Calculated properties

Be vacancy in BeGeAsP (Cc) was studied in r2SCAN, against HSE06's band edges, where its donor ionization energy ΔE_D from the conduction band edge equals 1.24 eV, its acceptor ionisation energy (E_A − E_V) equals 0.57 eV and its deepest defect energy level (above the VBM or below the CBM, whichever is closer) equals 0.57 eV.

K2S3 (Cmc21, #36) was studied in r2SCAN+rVV10, where its ΔH_f equals -0.97 eV per atom. Experiment gives it a formation enthalpy of -467.3 kJ/mol (powder, 298.15 K, National Bureau of Standards selected value from evaluated thermochemical measurements).

Within DFT-r2SCAN, the (111) surface of Zr6Cu16Al7 (Fm-3m) is found to have a surface formation energy of 2.01 J m⁻².

Within DFT-HSE06, La2ScGaO6 (P21/c, #14) is found to have a calculated smallest direct gap of 6.15 eV.

NaNd3GeS7 (P63) was studied in a calculation of effective masses (r2SCAN on HSE06's structure, without spin-orbit coupling), where its m*_DOS,e equals 1.53 m_0, its hole density-of-states effective mass equals 2.56 m_0, its average effective mass of holes equals 1.60 m_0, its closest approach in energy of the next band to the lowest conduction band in the vicinity of the CBM equals 0.31 eV, its lightest principal electron mass equals 0.59 m_0 and its largest principal value of the conduction-band effective mass tensor equals 1.36 m_0.

a Ni15ZnSi24(01-11) slab (P3m1, #156) (spin-paired calculation) was studied in DFT-r2SCAN, where its surface formation energy equals 1.65 J m⁻².

Within the study of adsorption in HSE06 (starting from r2SCAN+rVV10's structures), a LaSbS3(100) slab (P21/c, #14) is found to have an adsorption energy E_ads of H at the HSE06 level of 0.71 eV.

Within DFT-r2SCAN, a La3B2N3(110) slab (P2/m, #10) is found to have a WF of 2.01 eV.

VIr2Al8 (C2/m, #12) was studied in DFT-r2SCAN, where its ΔH_f equals -0.51 eV per atom.

Within r2SCAN+rVV10, Ag2HgGeSe4 (I-42m, #121) is found to have a minimum anti-site pair energy of 0.08 eV.

LaHg5 (P-62m) was studied in DFT-r2SCAN, where its elongation of the equilibrium crystal habit equals 1.12, its equilibrium morphology flatness equals 1, its area fraction of the dominant facet family in the Wulff shape equals 40 %, its mean surface energy of the equilibrium morphology equals 0.55 J m⁻², its formation energy of a 5 nm nanoparticle equals -0.242 eV per atom and its equilibrium morphology sphericity equals 0.96.

ThB12 (Fm-3m, #225) was studied in DFT-PBEsol, where its magnetic moment per atom equals 0.00 μB/atom.